Simulation summary

According to GGA-PBE, a two-dimensional (2D) nanosheet of CdAgSb<sub>3</sub> (space group I4mm, no. 107) (N = 2 layers) has an average DOS within approximately ±0.2 eV of the Fermi level of 0.461 states/eV per atom.
According to GGA-PBE, the (100) surface of theta-Al2Cu (space group I4/mcm) (6.1 Å film) has a γ<sub>surf</sub> of 1.26 J/m².
According to GGA-PBE, the (11-20) surface of CdZnSeTe (space group P3m1) (8.7 Å film) has an EA of 3.97 eV.
At the HSE level, a sheet of Bi4TeS5 shows a calculated band gap E<sub>g</sub> of 1.60 eV.
According to GGA-PBE, MnNa<sub>6</sub>Cl<sub>8</sub> (space group Fm-3m, no. 225) has a lattice parameter a of 11.32 Å. Experiment gives it a = 11.227 Å (diffraction).
According to DFT-LDA, a neutral Ge vacancy in a sheet of GeSb2Se4 (28-atom cell) (remark: doubtful) has a work function of 5.10 eV.
At the PBE+D3(BJ) level, NbS<sub>2</sub> (space group R-3m, no. 166) shows a V/N of 18.8 A^3/atom.
According to r2SCAN+SOC, the (100) surface of VWMoSi6 (space group Fmm2) (9.1 Å film) has a work function of 4.20 eV.
At the GGA-PBEsol level, a neutral N vacancy (next to 6 In) in Sc3In2N5 (space group R-3m) (30-atom cell, from the pure elements) shows a ΔE<sub>f</sub> of 1.51 eV.
According to DFT-LDA, BiCoTi (space group F-43m, no. 216) (remark: doubtful: it includes the strain energy of another functional's geometry) has a formation energy of -0.42 eV atom⁻¹.
At the GGA-PBE level, a neutral Al monovacancy (V<sub>Al</sub>) (site 3 of 5) in Al<sub>5</sub>P<sub>4</sub>As (space group R3m, no. 160) (30-atom simulation cell) (remark: doubtful: the moment doesn't fit the electron count, so bands are partly filled on this k-mesh) shows a net spin magnetization integrated over the cell of 0.856 μB and a maximum atom-resolved spin moment of 0.471 μB.
At the GGA-PBE level, the CoW(11-20) surface (space group P-6m2, no. 187) (t<sub>film</sub> = 5.4 Å) shows a γ<sub>surf</sub> of 2.62 J/m².